DFT results

| formula | space group | case | measured | functional | volume [Å³ per atom] |
|---|---|---|---|---|---|
| CuPt₃ | Pmmm, #47 | pressurized to 5 GPa | - | DFT-PBE | 14.5 |
| ScAl2N3 | Cmc21 | - | - | PET-MAD-S 1.6 (machine-learned potential) | 11.5 |
| ordered Cd₀.₂₅Mg₀.₇₅O | Amm2, #38 | - | - | PET-OMAD-S+D3(BJ) (machine-learned potential) | 13.2 |
| diamond (C) | - | +1.5% (111) biaxial strain | unstrained C (Fd-3m): volume = 5.67 Å³/atom (diffraction) | DFT-PBE | 5.9 |
| ordered Ta₀.₂₅Nb₀.₇₅S₂ | P2/m, #10 | - | - | SevenNet-0 (machine-learned potential) | 20.9 |
| Ba2SrSO6 | Fm-3m | - | - | DFT-PBEsol | 13.5 |
| Pb₃S₄Zn | R-3m, #166 | pressurized to 1 GPa | - | MACE-MPA-0+D3(BJ) (machine-learned potential) | 22.9 |
| K2TaNbO6 | Amm2 | -1.5% biaxial strain in the (001) plane | - | DFT-PBEsol | 12.5 |
| Ga₅In₃S₂Se₆ | P3m1, #156 | +2% (0001) biaxial strain | - | r2SCAN+D3(BJ) | 26.3 |
| Ge₃O₉TlV | P-6c2, #188 | - | - | PBE+U | 15.3 |
| In₂O₃ | P-4m2, #115 | - | In2O3 (R-3c): volume = 12.61 Å³/atom (diffraction) | r2SCAN+D4 | 14.0 |
| AgCrHfS₄ | P2/m, #10 | uniaxial strain ε = +1.6% along [100] | - | DFT-PBEsol | 19.4 |
| Si₂TaZr | P2₁/m, #11 | - | - | PET-OMat-S (machine-learned potential) | 16.4 |
| AlBiFe2O6 | R3 | - | - | DFT-PBEsol | 10.5 |
| BaSrSnTiO6 | Pmmm | - | - | DFT-PBEsol | 13.0 |
| InSbSeTe₂ | Imm2, #44 | - | - | PET-MAD-S 1.6 (machine-learned potential) | 29.2 |
| InGaAl2N4 | Cm | +3% uniaxial strain along [001] | - | PET-MAD-S 1.6 (machine-learned potential) | 12.0 |
| GeO₃Zr | Pm-3m, #221 | pressurized to 6 GPa | - | PET-OMat-S (machine-learned potential) | 13.6 |
| BiGeS₄Sb | I-4m2, #119 | - | - | PET-OMat-S (machine-learned potential) | 24.2 |
| rocksalt OZn | - | - | OZn (P63mc): volume = 11.90 Å³/atom (298 K, diffraction) | DFT-PBEsol | 9.8 |
| ordered Si₀.₅Sn₀.₅ | Pm, #6 | - | - | GFN1-xTB (tight binding) | 26.0 |
| MgCu2Se2 | P-4m2 | +0.5% uniaxial strain along [100] | - | rSCAN | 19.6 |
| dyscrasite (Ag₃Sb) | Pmm2, #25 | uniaxial strain ε = -2% along [001] | unstrained Ag3Sb (Pmm2): volume = 18.93 Å³/atom (diffraction) | optB88-vdW | 20.8 |
| fluorite-type CoSi2 | Fm-3m | at 12 GPa | CoSi2 (Fm-3m) at ambient pressure: volume = 12.87 Å³/atom (diffraction) | SCAN | 11.8 |